When magnesium aluminate spinel in No. 227 is calculated with SG4, the calculated band gap is 5.20 eV.

We ran HSE06 on the (100) surface of NaFeF3 in Pnma (11.3 Å film) and found that its calculated band gap is 3.25 eV.

We ran LDA on Co2Sb2TeS in P21 and found that its calculated band gap is 0.00 eV.

When the (100) Ag3Al surface in No. 12 (10.0 Å thick film) is calculated with HSE06, the calculated band gap is 0.00 eV.

We ran r2SCAN+SOC on Mg6RhAg in I4/mmm and found that its calculated band gap is 0.00 eV.

We ran HISS on the (11-20) Sc4GaGeC2 surface in No. 187 (8.2 Å thick film) and found that its calculated band gap is 0.00 eV.

In the lab, bulk ThIrSi3 (tI10, I4mm) shows a band gap of 0 eV (a metal, no gap). When the (100) ThIrSi3 surface in No. 107 (6.4 Å thick film) is calculated with TASK, the calculated band gap is 0.00 eV.

We ran HSE06 on the (110) Rh5NiAl4 surface in No. 123 (8.4 Å thick film) and found that its calculated band gap is 0.00 eV.

When the (100) CrPd8 surface in No. 139 (16.4 Å thick film) is calculated with HSE06 (remark: not the ground state), the calculated band gap is 0.00 eV.

We ran r2SCAN0 on CsRb2Au3SbAs in No. 8 and found that its calculated band gap is 2.40 eV.

Experimentally, bulk PdSeS (alloy, Pbca) has a band gap of 0.65 eV. We ran HSE06+D3(BJ) on a 2D sheet of PdSeS in No. 156 (layer number N = 1) and found that its calculated band gap is 1.38 eV.

When the (111) surface of Sc6Al2O in Fm-3m (15.2 Å film) is calculated with HSE06, the calculated band gap is 0.00 eV.

We ran HSE06+D3 on YInS3 in No. 8 and found that its calculated band gap is 2.02 eV.

When Sc8Se6TeS5 in No. 10 is calculated with HSE03, the calculated band gap is 1.65 eV.

When Ag3CuIn3 in No. 194 is calculated with HSE06, the calculated band gap is 0.00 eV.

We ran HSEsol on the (11-20) Sr2FeAuO6 surface in No. 148 (5.6 Å thick film) (remark: not the ground state) and found that its calculated band gap is 0.85 eV.

We ran HSE06 on Mg2Sc2Zr in No. 139 and found that its calculated band gap is 0.00 eV.

When Mg2Cd3S4Se in No. 44 is calculated with HSE06, the calculated band gap is 2.61 eV.

We ran BEEF-vdW on La3Cu in No. 62 and found that its calculated band gap is 0.00 eV.

When the (11-20) surface of BaPbF6 in R-3 (7.4 Å film) is calculated with sX-LDA, the calculated band gap is 5.57 eV.

We ran r2SCAN+rVV10 on the (10-10) Mg2NiSi surface in No. 194 (7.1 Å thick film) and found that its calculated band gap is 0.00 eV.

We ran HSE06 on the (11-20) LiTaO2 surface in No. 194 (7.2 Å thick film) and found that its calculated band gap is 0.65 eV.

Experiment gives AgInTe2 (I-42d) a band gap of 1.04 eV. We ran HSE06 on chalcopyrite silver indium telluride and found that its calculated band gap is 0.99 eV.

When CaYPt2 in No. 38 is calculated with HSE12s, the calculated band gap is 0.00 eV.